Calculated properties

skippenite (Bi₂Se₂Te) (R-3m), 2D sheet, 3 layers thick; PBE0@PBE; computed bandgap energy: 1.61 eV; vs expt.: bulk Bi2Se2Te (alloy, R-3m): band gap 0.25 eV (ARPES at 10-80 K)
(010)-oriented Cd₃SeTe₂ surface (Imm2), 20.2 Å thick layer; r2SCAN meta-GGA; mean nearest-neighbour distance: 2.712 angstrom; film thickness measured between the outermost atomic centers: 18.61 angstrom; separation of the closest pair of atoms: 2.616 angstrom
SiGeCO6 (P2); revPBE+D3(BJ) (remark: doubtful: it includes the strain energy of another functional's geometry); enthalpy of mixing ΔH_mix from the C222 end members Si₂GeO₆ and GeC₂O₆: -26.95 meV/atom
GaVC₂ (P6₃mc); GGA-PBEsol; electron band mass: 0.82 m_0
Ti2GeO6 (C222); GGA-PBEsol; V/N: 18.8 Å³/atom
(001)-oriented CaBi₂ surface (Cmcm), 6.8 Å thick layer; PET-MAD-S 1.6 (machine-learned potential); surface formation energy: 0.65 J m⁻²
B₈N₄AsP₃ (R3m); SevenNet-0 (machine-learned potential); arithmetic mean of the Voigt and Reuss shear moduli: 79.79 GPa; Young's modulus E in the Hill approximation: 216.5 GPa; elastic tensor component C11: 417.6 GPa; elastic tensor component C12: 331.3 GPa; elastic tensor component C13: 87.35 GPa; elastic tensor component C33: 453.3 GPa
LaMnSi2 (Cmcm), (001) surface, 8.1 Å film; GGA-PBE; mean nearest-neighbour distance: 2.542 angstrom; film thickness measured between the outermost atomic centers: 6.272 angstrom; separation of the closest pair of atoms: 2.340 angstrom